Simulation summary

ErSmFe₁₇ (space group R3m)
functional: DFT-PBE
unit-cell parameter a: 8.452 angstrom
c-axis lattice parameter: 12.43 angstrom

GeSc2Se2Te2 (space group I-4m2), at 1 GPa
functional: DFT-PBEsol
unit-cell parameter a: 5.559 angstrom
c-axis lattice parameter: 11.34 angstrom
D_calc: 5.454 g cm⁻³
average distance from each atom to its closest neighbor: 2.757 angstrom
distance from scandium to the closest atom in its first coordination shell: 2.725 angstrom
d_max from Sc to its first coordination shell: 2.804 angstrom

CoPd (space group P3m1), +2.4% [0001] uniaxial strain
functional: DFT-PBE
unit-cell parameter a: 2.674 angstrom
c-axis lattice parameter: 13.11 angstrom
D_calc: 10.14 g cm⁻³
average distance from each atom to its closest neighbor: 2.589 angstrom
distance from cobalt to the closest atom in its first coordination shell: 2.449 angstrom
d_max from Co to its first coordination shell: 2.698 angstrom

Pb₃Si₅ (space group Pmm2), -1% [100] uniaxial strain
functional: DFT-r2SCAN
unit-cell parameter a: 4.018 angstrom
b lattice parameter: 4.246 angstrom
c-axis lattice parameter: 12.55 angstrom
D_calc: 5.908 g cm⁻³
average distance from each atom to its closest neighbor: 2.497 angstrom
distance from silicon to the closest atom in its first coordination shell: 2.384 angstrom

Fe5Pt3Ni4 (space group Pm)
functional: DFT-PBEsol
unit-cell parameter a: 5.148 angstrom
b lattice parameter: 3.630 angstrom
c-axis lattice parameter: 8.144 angstrom
D_calc: 12.59 g cm⁻³
average distance from each atom to its closest neighbor: 2.534 angstrom
conventional unit-cell parameter β: 107.7 deg

LaBO₃ (space group Pnma), pressure: 3 GPa
functional: DFT-PBEsol
unit-cell parameter a: 5.692 angstrom
b lattice parameter: 5.060 angstrom
c-axis lattice parameter: 8.185 angstrom
D_calc: 5.571 g cm⁻³
average distance from each atom to its closest neighbor: 1.582 angstrom
experiment: LaBO3 (Pnma): a = 5.874, b = 5.109, c = 8.258 Å (296 K, diffraction, on the paper's own axes); LaBO3 (high-temperature monoclinic, P21/m) at ambient pressure: density = 5.06 g/cm³ (directly measured density)

AlBN₂ (space group Cm), ε_biax = +0.8% in the (100) plane
functional: DFT-PBEsol
unit-cell parameter a: 5.637 angstrom
b lattice parameter: 2.735 angstrom
c-axis lattice parameter: 4.868 angstrom
D_calc: 3.011 g cm⁻³
average distance from each atom to its closest neighbor: 1.592 angstrom
distance from boron to the closest atom in its first coordination shell: 1.500 angstrom

InAlPAs (space group R3m)
functional: DFT-PBEsol
unit-cell parameter a: 4.074 angstrom
c-axis lattice parameter: 20.09 angstrom
D_calc: 4.271 g cm⁻³
average distance from each atom to its closest neighbor: 2.472 angstrom